monoclinic InGaAl4N6 (Cm, monoclinic)
functional: PBE0@PBE
calculated band gap: 4.00 eV

HfZrN (Cmmm), -2.4% biaxial strain in the (100) plane
functional: SevenNet-l3i5 (machine-learned potential)
volume per atom: 15.5 Å³ per atom

trigonal Cu2GaAlO4 (P-3m1, trigonal), +3% biaxial strain in the (0001) plane, other dimensions held
functional: GGA-PBE
average nearest-neighbor distance ⟨dNN⟩: 1.918 Å
shortest center-to-vertex distance in the Cu coordination polyhedron: 1.885 Å
maximum distance from Cu to its first-shell neighbors: 1.890 Å

PtNiGeSi (P4mm), +4.5% biaxial strain in the (010) plane
functional: GGA-PBE
volume per atom: 14.5 Å³ per atom

trigonal ordered Cd0.5Zn0.5Te (P3m1, trigonal)
functional: GGA-PBEsol
calculated band gap: 0.53 eV

tetragonal Ba3HfSn2O9 (P4/mmm, tetragonal)
functional: GGA-PBE
harmonic mean of the directional hole effective masses: 1.619 m₀

tetragonal Fe2Co3Pt3 (P4mm, tetragonal)
functional: EAM (force field)
second-order elastic constant C44: 99.25 GPa

orthorhombic LiTlTaP3 (Ama2, orthorhombic)
functional: GGA-PBEsol
enthalpy of formation: -0.14 eV atom⁻¹

orthorhombic MnFe2PtPd8 (Pmm2, orthorhombic)
functional: LDA
net magnetic moment μ: 1.09 μB/atom

rhombohedral Sc2TiBiO6 (R3, rhombohedral)
functional: MACE-MPA-0 (machine-learned potential)
bulk elastic modulus: 137 GPa

ordered InSe0.75S0.25, atomically thin sheet
functional: LAK
remark: doubtful
ionization potential (IP): 6.39 eV

trigonal BiNb2AsS4 (P-3m1, trigonal)
functional: GGA-PBE
lattice parameter a: 3.354 Å
length of lattice vector c: 17.06 Å
theoretical density: 5.975 g/cm3
average nearest-neighbor distance ⟨dNN⟩: 2.538 Å

tetragonal copper monosulfide (P42/mmc, tetragonal), +3% biaxial strain in the (001) plane
functional: GGA-PBE
density of electronic states g(E) within roughly 0.2 eV on either side of the Fermi level: 0.389 states/eV per atom
avg. Fermi velocity vF: 6.306 10⁵ m/s

tetragonal MoWFe2Ga4Ge4 (I-42m, tetragonal)
functional: GGA-PBEsol
density of electronic states g(E) within roughly 0.4 eV on either side of the Fermi level: 0.616 states/eV per atom
spin polarisation near the Fermi level: -25.17 %
maximum local spin moment: 1.745 Bohr magnetons

GaAl3P3As (R3m), +2% uniaxial strain along [0001]
functional: GGA-PBEsol
lattice parameter a: 3.883 Å
length of lattice vector c: 38.99 Å
theoretical density: 3.116 g/cm3
average nearest-neighbor distance ⟨dNN⟩: 2.389 Å
shortest center-to-vertex distance in the P coordination polyhedron: 2.381 Å
maximum distance from P to its first-shell neighbors: 2.395 Å

tetragonal niobium tetratelluride (P4/mcc, tetragonal)
functional: GGA-PBEsol
volume per atom: 28.6 Å³ per atom
experimental value: volume 28.88 Å³/atom (diffraction)